{"formula": "Gd3LaS6", "sg": "P3m1, No. 156", "xc": "MACE-MPA-0 (machine-learned potential)", "volume [Å^3/atom]": 24.9}
{"formula": "rutile (TiO2)", "xc": "PET-OMAD-S (machine-learned potential)", "volume [Å^3/atom]": 10.3, "measured": "volume = 10.41 Å³/atom (diffraction)"}
{"formula": "Cd2SSe", "sg": "R-3m", "xc": "rev-vdW-DF2", "volume [Å^3/atom]": 22.1}
{"formula": "TiGe2O6", "sg": "C222, No. 21", "xc": "rigid-ion Morse (force field)", "volume [Å^3/atom]": 17.8}